Calculated properties

Q: What does PBE give for MoWN2 (space group P3m1) (-1% biaxial strain in the (0001) plane)?
A: The density of states within about 0.4 eV of the Fermi energy is 0.403 states/eV per atom, the E_strain is 3.946 meV per atom and the mean in-plane stress σ_∥ (positive = tensile) is -6.492 GPa.

Task: estimate the PBEsol result for FeMnMo4B4 (space group P4/m) (+2% biaxial strain in the (001) plane).
Answer: density of states within about 0.2 eV of the Fermi energy 0.493 states/eV per atom, spin polarization near E_F -16.64 %, largest on-site spin moment 1.924 Bohr magnetons, E_strain 12.69 meV per atom and mean in-plane stress σ_∥ (positive = tensile) 9.751 GPa

Task: estimate the PBE result for Ru6La2SiGe3 (space group P-6m2) (-2.4% biaxial strain in the (0001) plane).
Answer: density of states within about 0.4 eV of the Fermi energy 0.900 states/eV per atom and mean in-plane stress σ_∥ (positive = tensile) -6.069 GPa

Q: What does HSE06 give for TiSiC2 (space group P3m1)?
A: The calculated lowest direct band-gap energy E_dir is 2.229 eV.

Q: What does PBEsol give for TaSi2C3 (space group P3m1) (-1.6% biaxial strain in the (0001) plane)?
A: The density of states within about 0.4 eV of the Fermi energy is 0.222 states/eV per atom, the E_strain is 8.763 meV per atom and the mean in-plane stress σ_∥ (positive = tensile) is -7.678 GPa.

Task: estimate the rev-vdW-DF2 result for WSeTe (space group P-3m1) (+2% biaxial strain in the (0001) plane).
Answer: E_strain 10.01 meV per atom and mean in-plane stress σ_∥ (positive = tensile) 3.435 GPa

Task: estimate the rVV10 result for alpha-tin selenide (space group Pnma) (+2.4% shear strain between [001] and [100]).
Answer: mean nearest-neighbour distance 2.813 angstrom, minimum distance from Sn to its nearest neighbors 2.810 angstrom and longest Sn bond length in the first coordination shell 2.855 angstrom

Q: What does vdW-DF give for Sn4PbSe5 (space group I4/mmm)?
A: The ΔE_f is -0.54 eV atom⁻¹.

Q: What does RPBE give for TiZrHf2O8 (space group P-42m) (remark: doubtful: it includes the strain energy of another functional's geometry)?
A: The ΔE_f is -3.11 eV atom⁻¹.

Task: estimate the TPSS result for BiFeSrBaO6 (space group F-43m) (+3.6% biaxial strain in the (001) plane) (remark: not the ground state; doubtful).
Answer: density of states within about 0.2 eV of the Fermi energy 0.057 states/eV per atom and spin polarization near E_F 13.69 %

Task: estimate the PBE+D3(BJ) result for AlGaAs2 (space group Ima2) (remark: doubtful: it includes the strain energy of another functional's geometry).
Answer: ΔE_f -0.35 eV atom⁻¹

Q: What does PBE give for PtSi2C2Sn (space group Imm2) (-1% uniaxial strain along [100])?
A: The atomic volume is 14.3 A^3/atom.

Task: estimate the PET-MAD-S 1.6 (machine-learned potential) result for Au2Na (space group Fd-3m) (-0.5% biaxial strain in the (001) plane).
Answer: atomic volume 20.2 A^3/atom
In the lab, unstrained Au2Na (Fd-3m) shows a volume of 20.16 Å³/atom (diffraction).

Task: estimate the PET-OMat-S (machine-learned potential) result for InScN2 (space group Pm) (+3% uniaxial strain along [100]).
Answer: E_strain 8.656 meV per atom and axial stress under uniaxial loading (tensile positive) 7.347 GPa

Task: estimate the r2SCAN result for Zn2CdS3 (space group P3m1) (-3.6% uniaxial strain along [1-100]).
Answer: average Poisson strain 1.140 %

Task: estimate the PET-OMat-S (machine-learned potential) result for AuCuPb4Sn4 (space group C2).
Answer: atomic volume 27.6 A^3/atom

Task: estimate the r2SCAN result for MoWS6 (space group P4/mmm) (remark: doubtful: it includes the strain energy of another functional's geometry).
Answer: ΔE_f -0.02 eV atom⁻¹

Q: What does LAK give for Al3Ga3In2N8 (space group Pm)?
A: The calculated lowest direct band-gap energy E_dir is 1.849 eV.

Task: estimate the LDA result for L12 FeNi3.
Answer: ΔE_f -0.07 eV atom⁻¹

Q: What does PBEsol+D3(BJ) give for CdCaSi2O6 (space group C2/c) (on the lattice of CaZnSi2O6)?
A: The calculated band gap is 3.95 eV.

Task: estimate the PBEsol result for ScTaO4 (scandium tantalate) (space group Cmc21).
Answer: atomic volume 12.6 A^3/atom

Task: estimate the PBEsol result for Ni3RuGe2Si2 (space group Pm).
Answer: length of lattice vector a 5.486 angstrom, cell length b 3.103 angstrom, lattice constant c 6.041 angstrom, density 7.727 g cm⁻³, mean nearest-neighbour distance 2.332 angstrom and β (conventional cell) 90.08 degrees

Task: estimate the PBE result for Al2InSbAs2 (space group Imm2).
Answer: conduction-band effective mass 0.04 mₑ

Q: What does r2SCAN+rVV10 give for Hf2SSe2Te (space group P3m1) (+3.38% shear strain between [11-20] and [0001]) (remark: doubtful)?
A: The density of states within about 0.2 eV of the Fermi energy is 0.119 states/eV per atom.

Task: estimate the r2SCAN result for MnNa2Cl4 (space group Pbam) (spins ferromagnetic).
Answer: calculated band gap 3.28 eV

Q: What does PBEsol+D3 give for In4SeS3 (space group P1) (-1.5% biaxial strain in the (001) plane)?
A: The conduction-band effective mass is 0.28 mₑ.

Task: estimate the LAK result for TaVO5 (space group Pmc21) (remark: doubtful: it includes the strain energy of another functional's geometry).
Answer: ΔE_f -2.77 eV atom⁻¹

Task: estimate the r2SCAN result for NbCu3Se3S (space group R3m).
Answer: conduction-band effective mass 1.10 mₑ

Q: What does PBEsol give for BaSrHf2O6 (space group Imm2) (at 5 GPa)?
A: The calculated lowest direct band-gap energy E_dir is 3.932 eV.

Task: estimate the PET-OMat-S (machine-learned potential) result for Bi2In3K3 (space group P-6m2).
Answer: atomic volume 39.5 A^3/atom

Task: estimate the LDA (VWN) result for SnVS4 (space group P3m1).
Answer: net magnetic moment μ 0.17 μB per atom

Q: What does PBE give for K6SbPTe8 (space group Amm2)?
A: The hole effective mass (harmonic mean over directions) is 1.079 mₑ.